Computed values

crystal; space group; system; method; remark; result; measured
Nb2Se3SBr4; Cm; -; PBE+D3(BJ); -; "average Se nearest-neighbor distance 2.255 Å; average S nearest-neighbor distance 2.170 Å"; -
monoclinic Co2InNa3O6; C2/m; -; GGA-PBEsol; -; "GH 70.85 GPa; isotropic Young's modulus in the Voigt–Reuss–Hill (VRH) scheme 179.4 GPa; largest normal-mode wavenumber at the simulation cell's Brillouin-zone center 561.3 cm^-1; energy relative to the composition-weighted average of NaCoO2 and NaInO2 in their R-3m forms 69.43 meV per atom; νH 0.266; polycrystalline longitudinal sound velocity 6.467 km/s"; -
monoclinic Al2In3P3As2; Cm; point defect V(In)^0 (site 1 of 3), 30-atom supercell, referenced to the pure elements; GGA-PBEsol; doubtful; E_form 3.6 eV; -
trigonal Ga2InScO6; P3m1; point defect V(O)^0 (next to 4 Ga), 30-atom supercell, referenced to the pure elements; MACE-MPA-0 (machine-learned potential); -; E_form 4.0 eV; -
orthorhombic Cd3SeTe2(1 0 0) slab; Imm2; slab thickness = 9.0 Å; HSE06@PBE; -; theoretical energy band gap 2.2 eV; -
L12 Cu3Au; -; point defect N(i)^0, periodic cell with 32 atoms; GGA-PBE; -; DOS within ~0.4 eV of EF 0.328 states/eV per atom; -
monoclinic ZnBe3STeSe2(0 1 0) slab; Cm; slab thickness = 15.2 Å; LDA; -; electron affinity χ 4.2 eV; -
hexagonal AlNbTiC(11-20) slab; P63mc; slab thickness = 7.7 Å; r²SCAN; -; DOS within ~0.2 eV of EF 0.565 states/eV per atom; -
rhombohedral Bi3Se4; R-3m; -; LDA; doubtful; DOS within ~0.4 eV of EF 0.351 states/eV per atom; -
tetragonal Ti2PbBaO6; I4mm; -; GGA-PBE; doubtful; electron effective mass 0.86 m_0; -
orthorhombic SnCa2Ge; Amm2; point defect In(Sn), 12.5% In substitution; r²SCAN; -; "a 4.201 Å; lattice constant b 4.715 Å; unit cell dimension c 11.16 Å; average distance from the dopant site to its 2 nearest neighbors 2.764 Å; change in cell volume per atom 0.176 %"; -
trigonal NiTeSe(11-20) slab; P3m1; slab thickness = 9.2 Å; r2SCAN+rVV10; -; theoretical energy band gap 0.0 eV; -
monoclinic Sb4Se3Te3; C2/m; -; HSE06@PBE; -; theoretical energy band gap 0.0 eV; Sb2Se1.5Te1.5 (alloy): optical gap = 0.09 eV (optical properties)
TiSiO4; Cmmm; (100) surface, 9.4 Å film; LDA; -; electron affinity χ 7.2 eV; -
TiV3O8; Immm; -; r²SCAN; -; magnetic moment 0.2 Bohr magnetons per atom; -
CdI2-type magnesium dibromide; -; 2D sheet, 2L; r2SCAN+D3(BJ); -; valence band maximum below the vacuum level 7.7 eV; -
orthorhombic VTiGe2(1 0 0) slab; Imm2; slab thickness = 9.5 Å; PET-MAD-S 1.6 (machine-learned potential); -; surface energy per unit area 1.8 J m-2; -
C15 Al2Ca; -; point defect V(Ca)^0, periodic cell with 24 atoms; LAK; -; DOS within ~0.4 eV of EF 0.498 states/eV per atom; -
In2PAs; P3m1; (11-20) surface, 8.4 Å film; HSE06@PBE; -; electron affinity χ 3.7 eV; -
monoclinic SnGeSb4Se8; Cm; 2D sheet, 1-layer-thick film; HSE06@PBE; doubtful: the step to a band edge, which was taken from another method's bands, may not hold here; valence band maximum below the vacuum level 4.9 eV; -
cubic gold(1 1 0) slab; Im-3m; slab thickness = 4.6 Å; GGA-PBE; -; electron work function 5.3 eV; Au (fcc, Fm-3m): work function = 5.2 eV (single crystal, (110) face)
NbTi3O8; Cmmm; -; GGA-PBEsol; doubtful; DOS within ~0.4 eV of EF 0.357 states/eV per atom; -
Al5As2Sb3; I-4m2; (100) surface, 8.5 Å film; MACE-MPA-0 (machine-learned potential); -; surface energy per unit area 0.5 J m-2; -
monoclinic SnSSe; C2/m; 2D sheet, 2L; r2SCAN+D3(BJ); -; harmonic average of the effective mass of holes over crystal directions 0.591 m_0; -
cubic Al12Mo; Im-3; point defect V(Al)^0, periodic cell with 26 atoms; GGA-PBEsol; -; "avg. 1NN radial relaxation around the defect (+ outward, − inward) -0.029 Å; largest displacement magnitude among host-lattice atoms 0.269 Å"; -
3R-MoS2; R3m; -; PBE+D3(BJ); -; "a 3.152 Å; unit cell dimension c 17.95 Å; volumetric mass density 5.163 g/cm^3; mean NN distance 2.399 Å; avg. interlayer spacing 5.983 Å"; a = 3.166 Å (3R-MoS2 type), density = 5.0098 g/cm³ (3R, single crystal)
Cu; Fm-3m; -; r2SCAN+D3(BJ); -; "DOS within ~0.2 eV of EF 0.283 states/eV per atom; mean carrier speed at the Fermi energy 11.52 10⁵ m/s"; -
gamma-lithium metaborate; -; -; PBE0@PBE; -; "theoretical widest band gap in the vicinity of the Fermi level 9.959 eV; theoretical E_LUMO − E_HOMO 9.959 eV"; LiBO2 (P21/c): optical gap = 7.56 eV (vacuum-UV transmission cutoff)
monoclinic SbTaSe4; Cm; -; PBE+D3(BJ); -; avg. interlayer spacing 6.157 Å; -
Li4NH; I41/a; (001) surface, 12.3 Å film; rSCAN; -; valence band maximum below the vacuum level 2.5 eV; -
orthorhombic AlInO3; Imma; -; SevenNet-l3i5+D3(BJ) (machine-learned potential); -; E_form -2.3 eV/atom; -
orthorhombic Nb2MgO5(0 0 1) slab; Cmcm; slab thickness = 9.8 Å; MACE-MPA-0 (machine-learned potential); -; surface energy per unit area 0.6 J m-2; -